Simulation summary

Crystal; Symmetry; Theory; Result; lab value
LaSeF; P6₃/mmc, No. 194; HSE06; "computed least direct gap 2.62 eV; computed band gap with spin-orbit coupling 2.47 eV; computed least direct gap with spin-orbit coupling 2.47 eV"; band gap = 2.81 eV (powder, diffuse reflectance)
ZrCuSn; P63/mmc; r2SCAN; formation energy -0.4 eV per atom; -
TlBa2PuO6; C2/m; r2SCAN+U; net magnetic moment 0.0 μB per atom; -
PdSn₄; P4/nbm, No. 125; r2SCAN; computed band gap with spin-orbit coupling 0.00 eV; -
Sr₂PrCu₂GaO₇; Ima2, No. 46; r2SCAN; mean electron effective mass 0.98 electron masses; -
Ba₃TbInS₆; R-3c, No. 167; r2SCAN+rVV10 shifted to the HSE06 gap; "refractive index at long wavelengths 2.33; electronic permittivity 5.43; refractive index at 589 nm 2.45; birefringence at long wavelengths 0.086; birefringence at 589 nm 0.113; Abbe number 15"; -
La₇PdBr₁₂; R-3, No. 148; r2SCAN+rVV10; volume 35 Å³ per atom; -
InF₃; Pm-3m, No. 221; r2SCAN; nearest neighbours (In–F) 2.07 Å; -
Cs₃TaTe₄; I-43m, No. 217; r2SCAN+rVV10; "nearest neighbours (Ta–Te) 2.62 Å; nearest neighbours (Cs–Te) 3.71 Å"; -
Zr5Al11; P4mm; r2SCAN; "nearest neighbours (Zr–Al) 2.85 Å; nearest neighbours (Al–Al) 2.88 Å"; -
Ba8Au2In3; Cmmm; r2SCAN; "electrons per atom (filled shells, Ba 5p) 6.0; band centre from the Fermi level (filled shells, Ba 5p) -14.45 eV; electrons per atom (filled shells, Au 5d) 9.8; band centre from the Fermi level (filled shells, Au 5d) -4.58 eV; electrons per atom (filled shells, In 5s) 1.6; band centre from the Fermi level (filled shells, In 5s) -4.96 eV"; -
YPS; P4/nmm, No. 129; r2SCAN; "colour CIELAB (L*) 72; colour CIELAB (a*) 3; colour CIELAB (b*) 28; colour CIELAB (C*) 28"; -
Sn₃SbSe₆; P2₁/m, No. 11; HSE06; computed band gap with spin-orbit coupling 0.00 eV; -
Ca₅Nb₄O₁₅; P-3m1, No. 164; r2SCAN shifted to the HSE06 gap; "refractive index at long wavelengths 2.11; electronic permittivity 4.47; refractive index at 589 nm 2.17; birefringence at long wavelengths 0.083; birefringence at 589 nm 0.091; Abbe number 26"; -
BaHfF₆; Fm-3m, No. 225; r2SCAN shifted to the HSE06 gap; "onset of direct absorption at 10 per μm 10.09 eV; direct absorption at 589 nm 0.00 per μm; efficiency of an ideal solar cell 0.5 μm thick by direct absorption 0.0 %"; -
C₂₄H₂₄N₁₀O₈Zn; P-1, No. 2; r2SCAN+rVV10; "field gradient Vzz (Zn) 6.57 ×10²¹ V/m²; field gradient's asymmetry (Zn) 0.57; quadrupole coupling size (Zn) 19.4 MHz; highest NQR line (Zn) 5.51 MHz"; -
Nb2Ru5GeB2; P4/mbm; r2SCAN; "reflectance (450 nm) 52 %; reflectance (550 nm) 56 %; reflectance (633 nm) 54 %; reflectance (650 nm) 55 %"; -
ordered Zr₁.₅Ti₀.₅Pd; Cmmm, No. 65; r2SCAN; resistivity times mean free path along worst axis 19.6 ×10⁻¹⁶ Ω m²; -
ordered Mg₀.₅Cd₀.₅S; P3m1, No. 156; r2SCAN with spin–orbit coupling; "valence spin splitting 0.00 meV; conduction spin splitting 0.00 meV"; -
NbPd₂Cu₂; C2/m, No. 12; r2SCAN; formation energy -0.2 eV per atom; -
CaNi₁₂B₆; R-3m, No. 166; r2SCAN; "unscreened plasma energy of free electrons 3.29 eV; lowest plasmon 13.24 eV; plasmonic quality −ε1/ε2 at 633 nm 0.32; sunlight absorbed by an opaque piece 40 %; daylight through a 10 nm film 28 %; width of hyperbolic range 0.00 eV"; -
CaMgAu5; I-4m2; r2SCAN; mean interband ε2 from 800 to 2500 nm 40; -
La₂Ga₃Si₂; C2/m, No. 12; r2SCAN; "mean Bader charge (La) 1.33 e; mean Bader charge (Ga) -0.30 e; mean Bader charge (Si) -0.87 e"; -
La₂MgO₄; I4/mmm, No. 139; r2SCAN; "elastic constant (C11) 270 GPa; elastic constant (C12) 54.6 GPa; elastic constant (C13) 103 GPa; elastic constant (C33) 286 GPa; elastic constant (C44) 84.5 GPa; elastic constant (C66) 78.5 GPa"; -